{"formula": "GaRh3La2", "sg": "R-3m", "xc": "r²SCAN", "computed bandgap energy [eV]": 0.00}
{"formula": "Cu2Pd5Y2Lu7", "sg": "P4mm", "xc": "r²SCAN", "computed bandgap energy [eV]": 0.00}
{"formula": "BiAsSe3", "sg": "R3m", "xc": "HSE06", "computed bandgap energy [eV]": 0.77}
{"formula": "InCsCl4", "sg": "P42/nmc", "xc": "HSE06", "computed bandgap energy [eV]": 5.07}
{"formula": "Na5AsS4F2", "sg": "Amm2", "xc": "GW (G0W0@r²SCAN)", "computed bandgap energy [eV]": 4.11}
{"formula": "cadmium silicon phosphide (CdSiP2)", "sg": "I-42d", "observed": "band gap = 2.34 eV (chalcopyrite, single crystal, 300 K, optical absorption edge)", "xc": "an optimally tuned hybrid with spin-orbit coupling", "computed bandgap energy [eV]": 2.06}
{"formula": "HfOsBe2", "sg": "P4/mmm", "xc": "r²SCAN", "computed bandgap energy [eV]": 0.00}
{"formula": "sodium tetraiodoaluminate (NaAlI4)", "sg": "I-4", "xc": "G0W0 with spin-orbit coupling", "computed bandgap energy [eV]": 5.90}
{"formula": "Zr2MoO6F2", "sg": "Cmm2", "xc": "HSE06", "computed bandgap energy [eV]": 3.01}
{"formula": "WCdBa2O6", "sg": "C2/m", "xc": "HSE06", "computed bandgap energy [eV]": 4.69}
{"formula": "lead sulfide (PbS)", "sg": "C2/m", "observed": "PbS (NaCl type, Fm-3m): band gap = 0.42 eV (300 K, direct)", "xc": "an optimally tuned hybrid with spin-orbit coupling", "computed bandgap energy [eV]": 0.76}
{"formula": "InSbTe3", "sg": "P3m1", "xc": "r²SCAN+rVV10", "computed bandgap energy [eV]": 0.00}
{"formula": "CsLi2AcF6", "sg": "Fm-3m", "xc": "r²SCAN", "computed bandgap energy [eV]": 6.50}
{"formula": "TeSe5", "sg": "C2", "xc": "optB86b-vdW", "computed bandgap energy [eV]": 0.38}
{"formula": "Ti2HfSe3S3", "sg": "R3", "xc": "HSE06", "computed bandgap energy [eV]": 0.61}
{"formula": "AlPdSi", "sg": "F-43m", "xc": "r²SCAN", "computed bandgap energy [eV]": 0.00}
{"formula": "Sc2Li3Na3F12", "sg": "Ia-3d", "xc": "HSE06", "computed bandgap energy [eV]": 9.41}
{"formula": "RbPSe2", "sg": "Imm2", "xc": "HSE06", "computed bandgap energy [eV]": 1.99}
{"formula": "Na2CdZnF6", "sg": "R3", "xc": "an optimally tuned hybrid with spin-orbit coupling", "computed bandgap energy [eV]": 8.98}
{"formula": "Cu2MgB2O6", "sg": "Pnnm", "xc": "r²SCAN", "computed bandgap energy [eV]": 1.03}
{"formula": "NaKSb2S4", "sg": "P1", "xc": "HSE06", "computed bandgap energy [eV]": 2.06}
{"formula": "AuLi5N2", "sg": "P6/mmm", "xc": "HSE06", "computed bandgap energy [eV]": 0.99}
{"formula": "BiZn2K2P", "sg": "Pmm2", "xc": "HSE06", "computed bandgap energy [eV]": 0.23}
{"formula": "PbGe2Se2S", "sg": "Cc", "xc": "HSE06", "computed bandgap energy [eV]": 1.47}